First-principles data

At the LDA level, the (100) surface of AlHfNbO6 [P42nm] (9.3 Å film) shows an IP of 7.91 eV.
At the r2SCAN level, the (010) surface of orthorhombic-I HfO2 [Pbca] (15.0 Å film) shows an IP of 7.41 eV.
According to r²SCAN+SOC, lithium replacing gallium in Nb2GaC MAX phase (1 in 8) has an energy of substitution of 1.42 eV.
At the r2SCAN level, Sc4FeZn3 [P4/mmm] shows a heat of formation of -0.29 eV per atom.
According to HSE06, YCuBi2 [P4/nmm] (remark: doubtful: it includes the strain energy of another functional's geometry) has a heat of formation of -0.56 eV per atom.
According to r2SCAN, Mn substituting for Ge in Hf2Ge [I4/mcm] (1 in 8) has a density of states within about 0.4 eV of the Fermi energy of 0.608 states/eV per atom, a spin polarization around the Fermi energy of -3.90 %, a cell spin magnetic moment of 3.399 Bohr magnetons and a largest local spin magnetic moment μ_spin of 2.970 Bohr magnetons.
At the HSE06 level, Cs2SrSn2S4 [C2/m] shows a heat of formation of -1.18 eV per atom.
According to OFR2, TaIrSi [Pnma] has a density of states within about 0.4 eV of the Fermi energy of 0.302 states/eV per atom.
According to HSE06, CsK2Cr3Te6 [C2/m] has a magnetic moment of 0.75 μB/atom.
According to r2SCAN, a sheet of RhBr3 [C2/m] (1 layer) has an electron affinity χ of 4.55 eV.
According to optPBE-vdW, a neutral tin vacancy defect (next to 1 Ni, 4 Pd and 4 Sn) in Pd3NiSn6 [P21/c] (40-atom cell) has a density of states within about 0.4 eV of the Fermi energy of 0.454 states/eV per atom.
According to PBEsol, FeCoPd2Ni5 [Cm] has an atomic volume of 11.5 Å3/atom.
At the PBEsol level, germanium replacing antimony (site 2 of 3) in In2Al2PSb3 [P1] (1 in 12) shows a calculated HOMO-LUMO gap of 0.000 eV.
According to BLYP, the (100) surface of HfZrNb2Sn2 [I4mm] (8.0 Å film) (remark: doubtful: it includes the strain energy of another functional's geometry) has a surface formation energy of 1.44 J/m².
At the HSE06 level, ZnWO4 [I41/a] shows a heat of formation of -1.83 eV per atom. Measurements on ZnWO4 (P2/c) find a formation enthalpy of -1231 kJ/mol (298 K, Kubaschewski's thermochemical tables).
According to vdW-DF3-opt1, Ca3ZrPd4 [P4/mmm] (remark: doubtful: it includes the strain energy of another functional's geometry) has a heat of formation of -0.71 eV per atom.
At the LDA level, the (010) surface of La3Ni2Si3 [Cmcm] (10.9 Å film) (remark: doubtful: it includes the strain energy of another functional's geometry) shows a surface formation energy of 1.04 J/m².
According to optB88-vdW, IrRh2Al3 [P4/mmm] has a density of states within about 0.4 eV of the Fermi energy of 0.311 states/eV per atom.
According to PBEsol, Cd2Hf2Pt3 [Cm] (remark: doubtful: it relaxed to a cell whose proportions differ from the given one's by over 8%) has an atomic volume of 18.7 Å3/atom.
At the MS0 level, a neutral lanthanum vacancy defect in LaN2 [I4/mmm] (24-atom cell) shows a density of states within about 0.4 eV of the Fermi energy of 0.561 states/eV per atom.
At the HSE06 level, the (010) surface of ScNbO4 [C2/c] (5.2 Å film) shows a ⟨dNN⟩ of 1.882 angstrom, a film thickness t from the outermost nuclear positions of 4.363 angstrom and a separation of the closest pair of atoms of 1.841 angstrom.
At the HSEsol level, the (100) surface of VPd2NiGe2 [P21/m] (12.4 Å film) shows a work function Φ of 4.75 eV.
According to PET-OMat-S (machine-learned potential), hafnium replacing tungsten (6-fold site) in Zr3W3Al2C4 [P-3m1] (1 in 12) has an energy of substitution of -1.93 eV.
According to PBEsol, V3Ag2 [I4/mmm] has a lowest zone-centre optic mode frequency (negative when imaginary) of 101.2 1/cm.
According to PBEsol, a (100) film of FePtNi (about 8 Å thick (on the ordered crystal's own axes), with Co for the outermost Fe) has a density of states within about 0.2 eV of the Fermi energy of 1.123 states/eV per atom, a spin polarization around the Fermi energy of -68.25 % and a largest local spin magnetic moment μ_spin of 2.966 Bohr magnetons.
According to PBEsol, Hf3Ru2Ir [P4/mmm] has a calculated VBM–CBM gap of 0.00 eV.
According to OFR2, In4Sc2Ag5Pd [I4mm] has a density of states within about 0.4 eV of the Fermi energy of 0.341 states/eV per atom.
According to r²SCAN+rVV10, the (110) surface of Co4AgAl5 [P4/mmm] (6.0 Å film) has a density of states within about 0.2 eV of the Fermi energy of 0.705 states/eV per atom.
According to DD-RSH-CAM, MgLa2GeO6 [R-3] has a calculated largest spacing between adjacent energy levels near the Fermi level of 7.245 eV and a calculated HOMO-LUMO gap of 7.245 eV.
At the r2SCAN level, TiTaW [P3m1] shows a density of states within about 0.4 eV of the Fermi energy of 1.053 states/eV per atom.
According to WC, the (110) surface of SrBiF5 [C2/c] (8.4 Å film) has an IP of 7.13 eV.
According to HSEsol, the (110) surface of Sr2HgAsSb [Cmc21] (8.8 Å film) has a calculated VBM–CBM gap of 1.06 eV.